[r2SCAN] tetragonal Zn4BeS5 [I-4]: hydrogenic donor binding energy = 49.2 meV, donor Bohr radius = 17.5 angstrom, static dielectric constant for point-charge screening = 8.4
[r2SCAN] AgZn2Al2 [R-3m]: magnetization M = 0.00 μB/atom
[r2SCAN] cubic GdAlF6 [Fm-3m] (remark: the magnetic order is undecided): largest local moment = 6.85 μ_B, saturation magnetization = 0.63 T, energy gain of the FM state over the most stable alternative spin configuration = 0.0 meV per magnetic atom
[r²SCAN+rVV10] orthorhombic YMnSi2 [Cmcm]: volume per atom = 16.7 Å^3/atom
[HSE06] triclinic BaLa7Y24O48 [P-1]: volume per atom = 15.7 Å^3/atom
[r2SCAN] orthorhombic HfRuGe2 [Pbam]: ρ_calc = 10.95 g cm⁻³, energy above the lowest-energy combination of other phases = 35 meV/atom, energy of cohesion = 5.68 eV atom⁻¹, DOS at E_F = 0.36 per eV per atom
[r²SCAN+rVV10] monoclinic ordered AgGaSe1.5S0.5(30-1) surface [C2]: surface energy per unit area = 0.55 J/m²
[HSE06] rhombohedral Y3AlO6 [R-3]: calculated minimum vertical gap between the valence and conduction bands = 6.41 eV, calculated band-gap energy (incl. SOC) = 6.40 eV, ρ_calc = 4.99 g cm⁻³, energy above the lowest-energy combination of other phases = 55 meV/atom
[r²SCAN+rVV10] orthorhombic Zr3GeO [Cmcm]: ρ_calc = 7.22 g cm⁻³, energy above the lowest-energy combination of other phases = 24 meV/atom, energy of cohesion = 6.63 eV atom⁻¹, DOS at E_F = 0.35 per eV per atom
[r2SCAN] monoclinic TiTaN(101) surface [P2/m]: surface energy per unit area = 2.63 J/m²
[HSE06] hexagonal La2Si3O9 [P63/m]: calculated energy band gap = 6.26 eV
[RPBE] RbNi2In9 [P6/mmm], (20-21) surface (remark: relaxed again to a volume 12% larger than its try's): H adsorption energy (RPBE) = 0.00 eV
[the study of doping limits (r²SCAN, against HSE06's band edges)] Ag2CdSiTe4 [I-42m]: n-type doping limit (E_CBM − E_F) = 0.58 eV, lowest Fermi level attainable by p-type doping, referenced to the VBM = 0.06 eV
[r²SCAN+rVV10] Li2CdSb [Fm-3m], (311) surface: work function φ = 3.60 eV
[the study of a defect (r²SCAN, against HSE06's band edges)] CdZnSi2As4 [I-4], Al on Si's site: E_f(defect) at E_F = (E_V + E_C)/2 for the most favorable chemical potentials = -0.10 eV, mid-gap defect formation energy minimised over sites and allowed chemical potentials = -0.10 eV
[HSE06] orthorhombic CsTmCdTe3 [Cmcm]: volume per atom = 38.0 Å^3/atom [measured: volume = 36.54 Å³/atom (293 K, diffraction)]